DFT results

[PET-OMAD-S+D3(BJ) (machine-learned potential)] W4S5Se3 (space group P3m1), -1% biaxial strain in the (0001) plane: strain energy Es = 3.320 meV/atom, average in-plane normal stress (+ tensile, − compressive) = -3.117 GPa
[PBE] PbZnSSe (space group No. 156), under 2 GPa pressure: lattice parameter along the a axis = 4.060 Å, length of lattice vector c = 23.29 Å, ρ = 5.750 g/cc, mean nearest-neighbour distance = 2.536 Å
[PBE+D3(BJ)] Cd2STe (space group No. 156), P3m1 ordering, 25% unlike pairs: volume = 29.2 Å^3/atom
[PBE+U] Li3Ni4ZnO8 (space group No. 166): lattice parameter along the a axis = 5.858 Å, length of lattice vector c = 14.46 Å
[LDA] CdCl2-type NiI2 (remark: not the ground state): largest atomic spin magnetic moment = 1.133 μB [measured: ordered moment = 1.6 μB (for Ni, 4.2 K, neutron diffraction)]
[PBE] W4Se3Te5 (space group No. 156), (0001) biaxial strain, ε = +0.8% (remark: doubtful): effective mass of electrons = 0.54 m0
[PBEsol] MgZnSn2O6 (space group No. 146), (0001) biaxial strain, ε = +2.4% (remark: doubtful): strain energy Es = 13.42 meV/atom
[HSEsol] La2FeScO6 (space group No. 123), keeping the La2FeAlO6 lattice: theoretical band-gap energy = 0.00 eV
[PBEsol] TiSiN2O (space group No. 9): Voigt–Reuss–Hill shear modulus = 44.35 GPa, Young's modulus E in the Hill approximation = 117.1 GPa, Poisson's ratio from the Hill-averaged bulk and shear moduli = 0.320, polycrystalline longitudinal elastic wave velocity vl = 7.693 km s⁻¹, polycrystalline transverse sound velocity = 3.961 km s⁻¹
[LDA] TiCu (space group R-3m): volume = 13.2 Å^3/atom [measured: TiCu (P4/mmm): volume = 14.08 Å³/atom (diffraction)]
[PBEsol] La2CoSnO6 (space group No. 123), under 3 GPa pressure (remark: doubtful): magnetic moment = 0.05 μB/atom
[PBE] CdI2-type FeBr2, keeping the CoBr2 lattice: electronic DOS in a window of about ±0.2 eV centered on the Fermi energy = 0.873 states/eV per atom, avg. Fermi velocity vF = 1.384 10⁵ m/s, spin polarization near the Fermi level = -100 %, largest atomic spin magnetic moment = 3.381 μB [measured: unstrained FeBr2 (P-3m1): ordered moment = 3.9 μB (for Fe)]
[PBEsol] FeNiB (space group No. 69), under uniaxial strain of +3% in the [001] direction: electronic DOS in a window of about ±0.2 eV centered on the Fermi energy = 0.842 states/eV per atom, spin polarization near the Fermi level = -0.21 %, largest atomic spin magnetic moment = 1.543 μB, strain energy Es = 7.218 meV/atom, σ (uniaxial, tension positive) = 8.758 GPa
[PET-OMat-S (machine-learned potential)] L12 Fe3Ni: bulk modulus B0 = 107 GPa
[WC] Fe6PtNi (space group P4/mmm): electronic DOS in a window of about ±0.2 eV centered on the Fermi energy = 1.019 states/eV per atom, spin polarization near the Fermi level = -53.82 %, largest atomic spin magnetic moment = 2.684 μB
[LAK] NbSSe (space group No. 164): electronic DOS in a window of about ±0.2 eV centered on the Fermi energy = 0.847 states/eV per atom
[PBE] CoRh (space group No. 123): volume = 12.6 Å^3/atom
[PBE] MnSnN2 (space group C2/m): magnetic moment = 0.00 μB/atom
[PBEsol] LiNbO3-type MgSiO3: hole effective mass (harmonic mean over directions) = 1.789 m0, Voigt–Reuss–Hill shear modulus = 147.8 GPa, Young's modulus E in the Hill approximation = 365.4 GPa, C11 = 471.1 GPa, C12 = 157.1 GPa [measured: MgSiO3 (Ca-poor pyroxene): shear modulus = 76 GPa; MgSiO3 (phase not stated): Young's modulus = 90 GPa (ceramic)]
[PET-OMAD-S (machine-learned potential)] ScZnAlO4 (space group No. 160), (0001) biaxial strain, ε = -1%: volume = 10.6 Å^3/atom
[PBEsol] Ga3AlN2As2 (space group No. 35), (001) biaxial strain, ε = +1%: electronic DOS in a window of about ±0.2 eV centered on the Fermi energy = 0.118 states/eV per atom, strain energy Es = 1.177 meV/atom, average in-plane normal stress (+ tensile, − compressive) = 1.334 GPa
[r2SCAN+rVV10] ZrTi6N7 (space group No. 166), under 20 GPa pressure: volume = 9.3 Å^3/atom
[PBEsol] HfSn3O8 (space group No. 111): hole effective mass (harmonic mean over directions) = 1.343 m0
[PBEsol] CuGaOSe (space group R3m), at 1.5 GPa: volume = 15.8 Å^3/atom
[WC] LiHNb2O6 (space group No. 146), under 1.5 GPa pressure: hole effective mass (harmonic mean over directions) = 1.666 m0
[HSE06@PBE] In4GeO8 (space group No. 12): theoretical direct gap Eg,dir = 2.840 eV
[r2SCAN] CaCu2O4 (space group I41/a), -4.5% biaxial strain in the (001) plane: lattice parameter along the a axis = 5.460 Å, length of lattice vector c = 9.650 Å, ρ = 5.338 g/cc, mean nearest-neighbour distance = 1.897 Å, shortest center-to-vertex distance in the Ca coordination polyhedron = 2.361 Å, distance from calcium to the furthest atom in its first coordination sphere = 2.396 Å
[r2SCAN] TiTa2Al9 (space group No. 69), +1.5% biaxial strain in (001), no Poisson relaxation: electronic DOS in a window of about ±0.4 eV centered on the Fermi energy = 0.252 states/eV per atom, strain energy Es = 7.532 meV/atom, average in-plane normal stress (+ tensile, − compressive) = 4.966 GPa
[PBEsol] Ce3ZrO8 (space group No. 12) (remark: without LO-TO splitting): ω_max(Γ) = 576 cm-1
[LDA] PtCu3Sn4 (space group P2/m): ΔHf = -0.12 eV per atom
[r2SCAN] Ga3AlAs3Bi (space group No. 38): ρ = 5.580 g/cc, mean nearest-neighbour distance = 2.491 Å, lattice parameter along the a axis = 4.125 Å, b-axis length = 8.267 Å, length of lattice vector c = 11.69 Å, average distance from the Bi site to its 4 nearest neighbors = 2.643 Å
[HSEsol] SnGeSSe, freestanding sheet: theoretical band-gap energy = 1.25 eV